First-principles data

crystal & space group & case & method & theoretical E$_{g}$^dir [eV] & lab value \\
\hline
ordered Rb$_{0.5}$Li$_{0.5}$PbCl$_{3}$ & P4/mmm & under 3 GPa pressure & HSE06@PBE & 2.452 & - \\
Al$_{2}$B$_{2}$N$_{3}$P & Cm & - & PBE & 1.676 & - \\
Li$_{7}$SbO$_{6}$ & R3 & - & HSE06@PBE & 5.588 & - \\
ZnInAlO$_{4}$ & Imma & -3% [010] uniaxial strain & HSE03 & 3.756 & - \\
ordered ZnSi$_{0.5}$Ge$_{0.5}$N$_{2}$ & Pc & ε$_{biax}$ = -2% in the (001) plane & HSE06@PBE & 4.430 & - \\
vacancy-ordered double perovskite Cs$_{2}$SnCl$_{6}$ & - & ε$_{biax}$ = -3% in the (001) plane & HSE06@PBE & 3.791 & unstrained Cs2SnCl6 (cubic vacancy-ordered double perovskite, Fm-3m): optical gap = 3.97 eV (powder, UV-visible reflectance/absorption) \\
β-TaNO & - & -3.6% [001] uniaxial strain & HSE06@PBE & 3.214 & unstrained TaNO (P21/c): smallest direct gap = 2.67 eV (powder, optical) \\
HfS$_{2}$ & - & nanosheet, +1.5% in-plane biaxial strain & LDA (VWN) & 1.921 & - \\
MgTa$_{2}$O$_{6}$ & Cmmm & - & HSE06@PBE & 4.472 & MgTa2O6 (P42/mnm): band gap = 4.28 eV (absorption edge in optical transmission) \\
ZnTiCTe & R3m & - & r²SCAN & 0.500 & - \\
vacancy-ordered double perovskite Cs2PtCl6 & Fm-3m & +1.5% biaxial strain in the (001) plane & WC & 1.984 & unstrained Cs2PtCl6 (Fm-3m): optical gap = 2.16 eV (powder) \\
ordered Ge$_{0.125}$Si$_{0.875}$C & P3m1 & -2.25% [0001] uniaxial strain & HSE06@PBE & 4.315 & - \\
Mg$_{4}$H$_{2}$O$_{5}$ & P$\bar{3}$m1 & +1.5% [1$\bar{1}$00] uniaxial strain & r2SCAN+rVV10 & 4.987 & - \\
ordered Ge$_{1.5}$Si$_{1.5}$N$_{4}$ & P$\bar{6}$ & +3% [0001] uniaxial strain & LAK & 4.013 & - \\
ordered Cd$_{0.5}$Mg$_{0.5}$O & P3m1 & - & PBE0@PBE & 2.852 & - \\
YLaSiGeO$_{7}$ & P1 & ε$_{biax}$ = +3.6% in the (010) plane & HSE06 & 6.015 & - \\